* Mg5Zn2O7 (C2/m, #12), neutral Va_Mg defect (site 3 of 3), 42-atom supercell: PBE+D4 largest atomic spin magnetic moment 0.236 Bohr magnetons
* Ni2SiO4 (Fd-3m): vdW-DF-C09 largest atomic spin magnetic moment 1.562 Bohr magnetons; vs lab value: Ni2SiO4 (Pnma): ordered moment 2.08 μB (for Ni, 2 K, neutron powder diffraction)
* cubic AlP(110) surface, thickness t = 7.8 Å: DFT-PBE computed smallest direct gap 1.823 eV; vs lab value: bulk AlP (F-43m): smallest direct gap 3.62 eV (experimental value from Madelung's handbook)
* TiGeO4(010) surface (Cmmm, #65), thickness t = 6.4 Å: DFT-HSE06 ionization potential (IP) 8.99 eV
* HfZr3N4 (Pmmm), Bi substituting for Zr (site 1 of 2), 16.7% Bi: WC density of states N(E) averaged over approximately E_F ± 0.4 eV 0.312 states/eV per atom
* Cs2SnI6 (Fm-3m), (111) surface, 20.9 Å film: DFT-PBE ionization potential (IP) 5.70 eV; vs lab value: Cs2SnI6 (Fm-3m): ionisation energy 5.92 eV (approximate value, X-ray photoelectron spectroscopy)
* PtPb4 (Ccce, #68): SevenNet-0 (machine-learned potential) formation energy from the elements -0.14 eV atom⁻¹
* stishovite (SiO2), (110)-oriented surface, thickness t = 8.9 Å: PBE+D3 CBM depth below vacuum 4.37 eV; vs lab value: SiO2 (phase not stated): electron affinity 0.9 eV
* ordered W0.5Mo0.5Se2 (Pmmn, #59), freestanding sheet, 1 monolayer: DFT (LDA) hole effective mass (harmonic mean over directions) 0.595 mₑ
* layered LiCoO2 (R-3m), (11-20) surface, 4.3 Å film: DFT (LDA) work function φ 4.28 eV; vs lab value: LiCoO2 (R-3m): work function 4.36 eV (p-type)
* In3Ga2AlN6 (Cm, #8): PET-OMAD-S (machine-learned potential) K_0 156 GPa
* CuAl7 (C2/m, #12): DFT-r2SCAN unit-cell edge length a 12.04 Å, b 2.797 Å, length of lattice vector c 9.240 Å
* ordered InGa0.5Al0.5O3 (R3, #146), neutral Ga_In defect (site 1 of 2), 40-atom supercell: DFT-r2SCAN computed maximum gap around the Fermi energy 2.563 eV, computed energy gap between occupied and unoccupied states 2.563 eV
* InAlPAs (P3m1), (11-20) surface, 10.3 Å film: DFT-PBE computed smallest direct gap 1.363 eV
* half-Heusler LuNiBi (F-43m), Au substituting for Ni, 25% Au: DFT-PBEsol unit-cell edge length a 6.429 Å, average nearest-neighbor distance at the 8-coordinate dopant site 2.861 Å, relative change in volume per atom 5.726 %
* SnSiGe2 (Pm), neutral Sn vacancy (site 1 of 3), 24-atom cell, from the pure elements: DFT-r2SCAN energy of formation 2.48 eV
* Sb2Se2Te (R3m, #160), Cl_Te defect, +2% biaxial strain in the (0001) plane, 1/7 doping: PBE+D3(BJ) unit-cell edge length a 4.189 Å, length of lattice vector c 27.92 Å, average nearest-neighbor distance at the 3-coordinate dopant site 2.938 Å, relative change in volume per atom -0.331 %
* GaAl3As3Sb (Cm): PBE+D3(BJ) electron effective mass 0.28 mₑ
* SnSi3 (R3m), neutral Si vacancy (next to 3 Si and 1 Sn), 28-atom cell: DFT-r2SCAN mean outward NN displacement Δr around the defect -0.469 Å, largest displacement magnitude among host-lattice atoms 2.166 Å
* Mg2Zn(10-10) surface (P-62m, #189), thickness t = 18.5 Å: WC density of states N(E) averaged over approximately E_F ± 0.2 eV 0.334 states/eV per atom
* WS2 (P6_3/mmc, #194), freestanding sheet, 3-layer stack: PBE+D3(BJ) ionization potential (IP) 5.12 eV; vs lab value: WS2 (R3m): ionisation energy 5.74 eV (film, 1 layer)
* beta-Co: DFT (LDA) magnetization M 1.51 Bohr magnetons per atom; vs lab value: saturation moment per atom 1.7 μB (fcc, approximate value)
* FeCu3 (P4/mmm, #123): SevenNet-l3i5 (machine-learned potential) K_0 186 GPa
* Mg4Ag3Au (Im-3m): rev-vdW-DF2 density of states N(E) averaged over approximately E_F ± 0.4 eV 0.286 states/eV per atom
* ordered SnS1.25Se0.75 (Pm, #6), neutral Va_Se defect (site 2 of 3), 24-atom supercell: PBE+D3(BJ) mean outward NN displacement Δr around the defect -0.002 Å, largest displacement magnitude among host-lattice atoms 0.641 Å
* ScTaC2 (R-3m), S substituting for C, 1 in 14: DFT-PBEsol unit-cell edge length a 3.202 Å, length of lattice vector c 15.92 Å, average nearest-neighbor distance at the 6-coordinate dopant site 2.424 Å, relative change in volume per atom 3.054 %
* Na6ZnGa2 (C2/m): PET-OMat-S (machine-learned potential) (remark: doubtful) formation energy from the elements -0.01 eV atom⁻¹
* PtSeTe (P3m1), (11-20) surface, 5.9 Å film: DFT-PBE (remark: doubtful: it includes the strain energy of another functional's geometry) surface formation energy 0.69 J/m²
* Ti2HfCN2(010) surface (Immm, #71), thickness t = 8.9 Å: MACE-MPA-0 (machine-learned potential) surface formation energy 1.57 J/m²
* HfWO4(100) surface (P-1, #2), thickness t = 5.0 Å: DFT-PBE mean nearest-neighbour distance 1.990 Å, z_max − z_min of the slab's atomic positions 4.274 Å, shortest interatomic distance d_min 1.942 Å
* RuCo2(001) surface (C2/m, #12), thickness t = 11.4 Å: DFT-PBEsol mean nearest-neighbour distance 2.444 Å, z_max − z_min of the slab's atomic positions 10.66 Å, shortest interatomic distance d_min 2.405 Å
* CoFe(010) surface (P2_1/m, #11), thickness t = 16.0 Å: DFT-PBE mean nearest-neighbour distance 2.413 Å, z_max − z_min of the slab's atomic positions 14.05 Å, shortest interatomic distance d_min 2.374 Å